Computed values

Crystal, Symmetry, System, Method, Remark, Result, measured
Mg3Cd3Se2Te4, P3m1, -, DFT (PBEsol), -, cell volume per atom 31.3 Å3/atom, -
BaZrAs2O8, P-3, -, DFT (r2SCAN), doubtful, harmonic average of the effective mass of holes over crystal directions 2.187 m0, -
α-magnesium sulfate, -, -, DFT (r2SCAN), -, cell volume per atom 10.9 Å3/atom, "volume = 11.03 Å³/atom (300 K, diffraction)"
zinc-blende Sn0.5Ge0.5, -, under an applied pressure of 1 GPa, TM, -, electronic density of states near the Fermi level (within about 0.2 eV) 0.018 states/eV per atom, -
Mg2NbO3, C2/m, -, PBEsol+DMFT, -, largest paramagnetic-state d-shell local moment at long times 0.084 μB; largest unscreened (instantaneous) d-shell local moment 1.534 μB; quasiparticle mass enhancement factor m*/mb 1.146, -
Al2Ga3N3O3, Pmm2, -, DFT (PBEsol), -, K0 118 GPa, -
Li2HgSnSSe3, Cm, -, DFT-LDA, -, harmonic average of the effective mass of holes over crystal directions 0.341 m0, -
LaPtCu4, P-6m2, -, DFT (PBEsol), -, bulk resistivity at room temperature 18.4 uOhm cm, -
V5Au, Cmmm, -, HISS, -, K0 214 GPa, -
Hf3ZrCN3, Pm-3m, -, AM05, -, formation energy per atom -1.83 eV atom⁻¹, -
ordered GaP0.25Sb0.75, Cm, -2.4% (001) biaxial strain, DFT (r2SCAN), -, cell volume per atom 25.7 Å3/atom, -
ordered GaP0.2As0.6Sb0.2, R3m, +0.75% uniaxial deformation along [11-20], hybrid DFT (HSE06), -, theoretical smallest direct gap 0.372 eV, -